Simulation summary

Sr2PbO4 (Pbam) (+1.5% uniaxial strain along [100]) was studied in DFT (PBEsol), where its lattice constant a equals 6.243 Å, its lattice constant b equals 10.01 Å, its lattice constant c equals 3.504 Å, its density equals 6.770 g/cm³, its mean distance to the nearest neighbour equals 2.287 Å and its shortest distance from Pb to its first shell of neighbours equals 2.129 Å. Experimentally, Sr2PbO4 (orthorhombic Pbam) has a = 6.159, b = 10.078, c = 3.502 Å (single crystal, single-crystal X-ray diffraction, on the paper's own axes).
Within DFT (PBE), Nb<sub>2</sub>Mo<sub>2</sub>Se<sub>5</sub>S (Pm) (+0.8% (001) biaxial strain) is found to have a lattice constant a of 6.636 Å, a lattice constant b of 3.397 Å, a lattice constant c of 9.112 Å, a density of 6.756 g/cm³, a mean distance to the nearest neighbour of 2.536 Å and a shortest distance from Se to its first shell of neighbours of 2.454 Å.
Within PBE+D3(BJ), BiSbSe2Te (C2/m) is found to have a lattice constant a of 19.36 Å, a lattice constant b of 4.167 Å, a lattice constant c of 7.235 Å, a density of 7.067 g/cm³, a mean distance to the nearest neighbour of 2.887 Å and a β of the conventional cell of 97.07 °.
BaSrTi2O6 (P4/mmm) was studied in DFT (PBE), where its lattice constant a equals 3.982 Å, its lattice constant c equals 7.961 Å, its density equals 5.481 g/cm³, its mean distance to the nearest neighbour equals 2.144 Å, its shortest distance from Ba to its first shell of neighbours equals 2.816 Å and its longest distance from Ba to its first shell of neighbours equals 2.858 Å.
Within r2SCAN meta-GGA, ScKO<sub>2</sub> (P6<sub>3</sub>/mmc) (external pressure of 1.5 GPa) is found to have a lattice constant a of 3.228 Å, a lattice constant c of 13.77 Å, a density of 3.101 g/cm³, a mean distance to the nearest neighbour of 2.204 Å and a mean distance from the Sc site to its 6 nearest neighbours of 2.144 Å. Experimentally, ScKO2 (α-NaFeO2 type, R-3m) at ambient pressure has a density of 3.46 g/cm³ (powder).
Within r2SCAN meta-GGA, Ru<sub>5</sub>Pt<sub>3</sub> (P-6m2) (+0.8% (0001) biaxial strain) is found to have a lattice constant a of 2.748 Å, a lattice constant c of 17.62 Å, a density of 15.72 g/cm³, a mean distance to the nearest neighbour of 2.658 Å, a shortest distance from Pt to its first shell of neighbours of 2.739 Å and a longest distance from Pt to its first shell of neighbours of 2.868 Å.
Within DFT (PBEsol), silver lanthanum tungstate (LaAgW<sub>2</sub>O<sub>8</sub>) (C2/m) (-2% (001) biaxial strain) is found to have a lattice constant a of 10.09 Å, a lattice constant b of 10.91 Å, a lattice constant c of 7.338 Å, a density of 7.689 g/cm³, a mean distance to the nearest neighbour of 1.926 Å and a shortest distance from O to its first shell of neighbours of 1.779 Å.
ScTaPd<sub>6</sub> (P4/mmm) was studied in DFT (PBEsol), where its lattice constant a equals 3.921 Å, its lattice constant c equals 7.863 Å, its density equals 11.88 g/cm³, its mean distance to the nearest neighbour equals 2.745 Å, its shortest distance from Ta to its first shell of neighbours equals 2.735 Å and its longest distance from Ta to its first shell of neighbours equals 2.772 Å.